[DFT-PBE] Pb₂TiSnO₆ (P4/mmm): calculated VBM–CBM gap = 1.77 eV
[PET-MAD-S 1.6+D3(BJ) (machine-learned potential)] ZnGeN2 (R3m), on the lattice of ZnSiN2: lowest optical phonon frequency at Γ (imaginary shown as negative) = 123.4 1/cm
[DFT-PBEsol] MgFeO2 (R-3m), +1.6% biaxial strain in the (0001) plane, other dimensions held: N(E) within ~0.2 eV of EF = 0.443 states/eV per atom, avg. Fermi velocity vF = 2.051 10⁵ m/s, spin polarisation near the Fermi level = -100 %, highest spin magnetic moment among all atomic sites = 3.488 μ_B, energy relative to the unstrained structure = 5.257 meV/atom, mean biaxial stress (tension positive) = 6.059 GPa
[DFT-PBE] MgGa₂SiO₆ (P6̄m2), under an applied pressure of 3 GPa: average volume per atom = 10.2 Å3/atom
[PBE+D3] rock-salt sodium iodide, uniaxially strained by -4.5% along [111], zero transverse strain (remark: without LO-TO splitting): highest Γ-point phonon frequency = 141 1/cm [lab value: NaI (Fm-3m): highest zone-centre phonon 115 cm⁻¹ (film, far-infrared transmission)]
[PET-MAD-S 1.6 (machine-learned potential)] TiWAl₆ (C2/m): VRH shear modulus G = 96.77 GPa, modulus of elasticity (Hill average) = 231.7 GPa, Hill-averaged Poisson ratio = 0.197, longitudinal wave speed cL in a polycrystal = 6.896 km/s, transverse acoustic velocity vT in polycrystalline form = 4.235 km/s, Debye temperature from elastic constants = 562.5 K
[rigid-ion Morse (force field)] Mg₃Zn₄O₇ (Cm), Cm-ordered, unlike-pair fraction 43%: average volume per atom = 11.8 Å3/atom
[DFT-PBEsol] CsMgF3 (Pm-3m), -1.5% uniaxial strain along [111]: direction-averaged hole mass mh (harmonic mean) = 1.202 m_0, energy relative to the unstrained structure = 1.549 meV/atom, tension-positive uniaxial stress = -1.901 GPa